Calculated properties

Compound; Symmetry; System; Method; Remark; Result; experimental value
TiNbC2; P4/mmm; -; PW91; -; E_f -0.8 eV per atom; -
ordered Cd0.5Zn0.5Se; P3m1; -; DFT-PBEsol; -; calculated lowest direct bandgap 0.655 eV; Cd0.5Zn0.5Se (alloy, F-43m): band gap = 2.1 eV (experimental value quoted from Adachi's 2009 compilation)
rock-salt SrO; Fm-3m; +2% uniaxial strain along [001]; HSE06@PBE; -; calculated Eg 5.0 eV; unstrained SrO (Fm-3m): band gap = 5.7 eV
Cu2GaAlO4; P-3m1; -; DFT-PBEsol; doubtful; hole effective mass (harmonic mean over directions) 4.002 m0; -
KAlSiO4; P31c; -; DFT-PBEsol; -; V/N 14 Å3/atom; volume = 14.32 Å³/atom (diffraction)
Cd2Zn2S3Se; P3m1; +1.5% uniaxial strain along [0001], other dimensions held; DFT-PBEsol; -; "average nearest-neighbor distance ⟨dNN⟩ 2.430 Å; d_min(Se–first shell) 2.454 Å; distance from Se to its farthest first-shell neighbor 2.464 Å"; -
La5AlO9; R3; -; MACE-MPA-0 (machine-learned potential); -; V/N 16 Å3/atom; -
ordered Ga0.5In1.5O3; Cm; +1.6% biaxial strain in the (001) plane; DFT (LDA); -; electron band mass 0.16 m0; -